Pb₂SSe (Pm, No. 6), point defect Cl_S (site 2 of 3), site fraction 1/6
functional: HSE06
calculated maximum gap around the Fermi energy: 0.675 eV
calculated E_LUMO − E_HOMO: 0.000 eV
measured: undoped PbS0.5Se0.5 (alloy, Fm-3m): band gap 0.33 eV (300 K)

TaW₂Mo₅ (P4₂/mmc, No. 131)
functional: r²SCAN
cell parameter a: 6.341 Å
unit-cell edge length c: 6.341 Å
ρ_calc: 13.39 g/cm3
mean distance to the closest neighbouring atom: 2.737 Å
average distance from W to its 8 nearest neighbors: 2.737 Å